[r2SCAN meta-GGA] Y3ScGa12 [P4/mmm]: electrons per atom (filled shells, Ga 4p) = 1.9, band centre from the Fermi level (filled shells, Ga 4p) = -3.39 eV
[r2SCAN meta-GGA] KAgIrF6 [P312, #149]: volume = 17.6 Å³/atom
[r2SCAN meta-GGA] NiCu3Au4 [Pmmm, #47]: field gradient Vzz (Ni) = 1.19 ×10²¹ V/m², field gradient's asymmetry (Ni) = 0.87, quadrupole coupling size (Ni) = 4.65 MHz, highest NQR line (Ni) = 2.60 MHz
[r2SCAN meta-GGA] SrCu3Zr4O12 [Im-3]: energy above hull = 69 meV/atom, cohesive energy = 6.26 eV/atom, density = 5.84 g/cm³
[r2SCAN meta-GGA] PtGaSi [P4/nmm, #129]: width of hyperbolic range = 0.00 eV, mean interband ε2 from 800 to 2500 nm = 24
[r2SCAN meta-GGA] Ta7Mo [R-3m]: unscreened plasma energy of free electrons = 6.04 eV, least unscreened plasma energy over polarisations = 5.91 eV, lowest plasmon = 22.55 eV, plasmonic quality −ε1/ε2 at 633 nm = 0.21, sunlight absorbed by an opaque piece = 33 %, daylight through a 10 nm film = 32 %
[r2SCAN+U] NiSeO2 [P1, #1]: shear modulus = 24.1 GPa, Young's modulus = 61.2 GPa, Poisson ratio = 0.27, density = 4.78 g/cm³, hydrostatic bulk modulus = 38.4 GPa, universal anisotropy index = 3.2
[r2SCAN meta-GGA] bismuth selenite [P21/c, #14]: electrons per atom (filled shells, Bi 6s) = 1.9, band centre from the valence band top (filled shells, Bi 6s) = -7.95 eV, electrons per atom (filled shells, Bi 6p) = 1.3, band centre from the valence band top (filled shells, Bi 6p) = -3.82 eV, electrons per atom (filled shells, Se 4p) = 2.1, band centre from the valence band top (filled shells, Se 4p) = -4.74 eV
[r2SCAN meta-GGA] RaHg4 [I4/mmm, #139]: interband ε2 (3 eV) = 9.5, interband ε2 (5 eV) = 2.4
[r2SCAN+rVV10] AsPS4 [P-1, #2]: mean Bader basin volume (As) = 18.3 Å³, mean Bader basin volume (P) = 9.8 Å³, mean Bader basin volume (S) = 29.3 Å³
[HSE06 hybrid DFT] lithium magnesium nitride [Pnma, #62]: calculated band gap = 3.48 eV; vs lab value: LiMgN (alloy, Fm-3m): band gap 3.2 eV (photoacoustic spectroscopy)
[HSE06 hybrid DFT] RbHgSbSe3 [P21/c, #14]: calculated least direct gap = 2.21 eV, calculated band gap with spin-orbit coupling = 1.78 eV, calculated least direct gap with spin-orbit coupling = 2.14 eV; vs lab value: optical gap 1.7 eV (roughly, at an unstated temperature, by diffuse reflectance)